Simulation summary

crystal	symmetry	case	functional	remark	result	measured
BiScO4(311) slab	Cmmm	-	r2SCAN	-	surface energy 0.85 J/m²	-
ordered Ga0.2Al0.8Sb	Imm2	-	r²SCAN+rVV10	-	shear modulus 33 GPa; Young's modulus 82 GPa	-
La3Cd	Pm-3m	-	r2SCAN	-	magnetic moment 0.00 μB per atom	-
In3GaSnSb2Te	Cm	-	r²SCAN+rVV10	-	density 5.59 g/cm³; energy above competing phases 22 meV/atom; cohesive energy 3.01 eV/atom	-
Co2GeO4	Fd-3m	-	r²SCAN+U	-	shear modulus 77 GPa; Young's modulus 205 GPa	-
MgGa2SiN4(110) slab	Pmn21	against: InP	band alignment (HSE06, as a correction to r²SCAN+rVV10)	about 0.6 eV less on a face of like energy	barrier for electrons from InP by HSE06 at the most stable face 2.47 eV	-
Bi2TeS2	R3m	-	HSE06+D3	-	computed band gap 0.90 eV	-
Sr3PtZn2	Pnma	-	r2SCAN	-	density 5.33 g/cm³; energy above competing phases 7 meV/atom; cohesive energy 2.82 eV/atom; states at Fermi level 0.67 per eV per atom	-
Sr2SiTe2Se2	P21/m	-	HSE06	-	computed band gap 1.68 eV	-
wolframite InTaO4(010) slab	P2/c	against: water	band alignment (HSE06, as a correction to r²SCAN)	-	margin for making hydrogen at pH 7 by HSE06 1.37 eV; margin for making oxygen at pH 7 by HSE06 2.73 eV; limiting margin for splitting neutral water by HSE06 1.37 eV	-
Nd3TaO7	C2221	Ca on Nd's site	the study of a defect (r²SCAN, against HSE06's band edges, with one trapped carrier's self-interaction removed)	-	dopant's formation energy in mid-gap -0.18 eV	-
ε-Cu3Sn	Pmmn	-	r2SCAN	-	volume 14.0 Å³ per atom	volume = 14.05 Å³/atom (diffraction)
ZnAlPSe	R3m	-	HSE06	-	volume 21.7 Å³ per atom	-
Fe4CoAl5(105) slab	P4/mmm	-	BEEF-vdW, on RPBE's structures	-	adsorption energy of H by BEEF-vdW -0.56 eV; adsorption energy of S by BEEF-vdW -2.34 eV; adsorption energy of H less that of S by BEEF-vdW 1.78 eV	-
orthorhombic perovskite YGaO3	-	-	r2SCAN	-	formation energy -2.99 eV per atom	-
zircon ScVO4	-	-	DD-RSH-CAM	-	computed band gap 5.45 eV	optical gap = 3.49 eV (77 K, lowest band of the luminescence excitation spectrum)
NdZnSbO	P4/nmm	-	r2SCAN	-	density 6.94 g/cm³; energy above competing phases -45 meV/atom	-
Pb31MnSe32	Pm-3m	-	r²SCAN+rVV10	-	largest atomic moment 4.53 μB; magnetisation 0.00 T; lead of parallel spins over the best other order -3 meV per magnetic atom	-
Ag3Sb	Pmmn	-	r2SCAN	-	density 9.50 g/cm³; energy above competing phases 44 meV/atom; cohesive energy 2.74 eV/atom; states at Fermi level 0.20 per eV per atom	Ag3Sb (dyscrasite, Pmm2): density = 9.75 g/cm³ (X-ray density from cell)
NaB3H8	Pmmn	-	r²SCAN+rVV10	-	formation energy -0.21 eV per atom	-
LiGa(CO3)2	R-3	start: r²SCAN	GW (G0W0 from r²SCAN)	-	computed band gap 7.34 eV	-
Ni6SnTe2(001) slab	I4mm	-	RPBE	-	adsorption energy of OH by RPBE 0.67 eV	-
Ra5Ga6O14(112) slab	Cmc21	-	r2SCAN	may be polar	surface energy 0.80 J/m²	-
MnFe4Ga	P3m1	-	r2SCAN	-	computed band gap 0.00 eV	-